Simulation summary

When PTi2 (Pnma, orthorhombic) is calculated with PET-OMat-S (machine-learned potential) (remark: without LO-TO splitting), the highest optical phonon frequency at Γ is 440 cm-1.
We ran PET-OMAD-S (machine-learned potential) on AlIrLu (P-62m, hexagonal) ((0001) plane strained biaxially by -3.6%) (remark: without LO-TO splitting) and found that its highest optical phonon frequency at Γ is 405 cm-1.
When ordered Ba0.8Ca0.2O (I4/m, tetragonal) is calculated with rigid-ion Morse (force field) (remark: without LO-TO splitting), the highest optical phonon frequency at Γ is 413 cm-1.
When Hg5Pb3Se8 (P3m1, trigonal) is calculated with PET-OMAD-S (machine-learned potential) (remark: without LO-TO splitting), the highest optical phonon frequency at Γ is 174 cm-1.
We ran PET-OMat-S (machine-learned potential) on Mo4Ti5 (P-3m1, trigonal) (remark: without LO-TO splitting) and found that its highest optical phonon frequency at Γ is 244 cm-1.
When PbS2 (P4/nmm) (on the lattice of NpS2) is calculated with r2SCAN (remark: without LO-TO splitting), the highest optical phonon frequency at Γ is 231 cm-1.
When PbSi2SnTi4 (P2/m, monoclinic) is calculated with MACE-MPA-0 (machine-learned potential) (remark: without LO-TO splitting), the highest optical phonon frequency at Γ is 344 cm-1.
When AlRbS2 (Immm, orthorhombic) is calculated with PBEsol (remark: without LO-TO splitting), the highest optical phonon frequency at Γ is 529 cm-1.
We ran SG4 on ZrPdSi (P-62m) (remark: without LO-TO splitting) and found that its highest optical phonon frequency at Γ is 367 cm-1.
We ran MACE-MPA-0 (machine-learned potential) on Cs2HfNa2Se4 (C222, orthorhombic) (remark: without LO-TO splitting) and found that its highest optical phonon frequency at Γ is 243 cm-1.
When EuCa6 (R-3) is calculated with PET-OMat-S (machine-learned potential) (remark: without LO-TO splitting), the highest optical phonon frequency at Γ is 139 cm-1.
We ran MACE-MPA-0 (machine-learned potential) on Al5As7In3P (Pm, monoclinic) (remark: without LO-TO splitting) and found that its highest optical phonon frequency at Γ is 405 cm-1.
When AuNiPd2 (P3m1, trigonal) is calculated with PET-OMat-S (machine-learned potential) (remark: without LO-TO splitting), the highest optical phonon frequency at Γ is 233 cm-1.
When SrNi2GaAl (I-4m2) is calculated with MACE-MPA-0 (machine-learned potential) (remark: without LO-TO splitting), the highest optical phonon frequency at Γ is 225 cm-1.
When CdCuTa (P4/nmm, tetragonal) is calculated with PET-OMat-S (machine-learned potential) (remark: without LO-TO splitting), the highest optical phonon frequency at Γ is 190 cm-1.
We ran PET-MAD-S 1.6 (machine-learned potential) on InCuAl2O4 (P-6m2) (-0.75% uniaxial strain along [11-20]) (remark: without LO-TO splitting) and found that its highest optical phonon frequency at Γ is 776 cm-1.
We ran PBEsol on KPtH3 (P63/mmc) (remark: without LO-TO splitting) and found that its highest optical phonon frequency at Γ is 1544 cm-1.
When Hg3STe2 (P3m1) is calculated with Stillinger-Weber (force field) (remark: without LO-TO splitting), the highest optical phonon frequency at Γ is 320 cm-1.
When MgPd2Ag (P4/mmm) is calculated with optB88-vdW (remark: without LO-TO splitting), the highest optical phonon frequency at Γ is 241 cm-1.
We ran LDA on a sheet of TaSSe (remark: without LO-TO splitting) and found that its highest optical phonon frequency at Γ is 365 cm-1.
When GeRu3 (Pm-3m, cubic) is calculated with HSE06 (remark: without LO-TO splitting), the highest optical phonon frequency at Γ is 215 cm-1.
We ran SevenNet-l3i5 (machine-learned potential) on InLaNi2 (P63/mmc, hexagonal) (remark: without LO-TO splitting) and found that its highest optical phonon frequency at Γ is 195 cm-1.
When Cd2HgS2Te (Imm2, orthorhombic) is calculated with PBEsol (remark: without LO-TO splitting), the highest optical phonon frequency at Γ is 274 cm-1.
We ran rVV10 on C20H8Cl4N2 (P21/c, monoclinic) (at a pressure of 2 GPa) (remark: without LO-TO splitting) and found that its highest optical phonon frequency at Γ is 3164 cm-1.
We ran HSE06 on Ag2AlAuSc4 (R-3m, rhombohedral) (remark: without LO-TO splitting) and found that its highest optical phonon frequency at Γ is 278 cm-1.
When Co3Fe2Ni2Pd (Cmmm, orthorhombic) is calculated with LDA (remark: without LO-TO splitting), the highest optical phonon frequency at Γ is 295 cm-1.
We ran MACE-MPA-0 (machine-learned potential) on BiO6SbSr2 (R-3, rhombohedral) (remark: without LO-TO splitting) and found that its highest optical phonon frequency at Γ is 671 cm-1.
When Cd6SSe4Te (P3m1, trigonal) is calculated with Stillinger-Weber (force field) (remark: without LO-TO splitting), the highest optical phonon frequency at Γ is 353 cm-1.
We ran rVV10 on C16H8Br2N2O2 (P21/c, monoclinic) (remark: without LO-TO splitting) and found that its highest optical phonon frequency at Γ is 3313 cm-1. Experiment gives it a highest zone-centre phonon of 3283 cm⁻¹ (powder, infrared absorption in KBr).
We ran PET-OMAD-S (machine-learned potential) on LuTl6Y (P4/mmm, tetragonal) (remark: without LO-TO splitting) and found that its highest optical phonon frequency at Γ is 118 cm-1.
When CaAg2S2 (P-3m1) is calculated with PET-MAD-S 1.6 (machine-learned potential) (remark: without LO-TO splitting), the highest optical phonon frequency at Γ is 246 cm-1.
When rock-salt yttrium monoselenide (at a pressure of 3 GPa) is calculated with LDA (remark: without LO-TO splitting), the highest optical phonon frequency at Γ is 235 cm-1.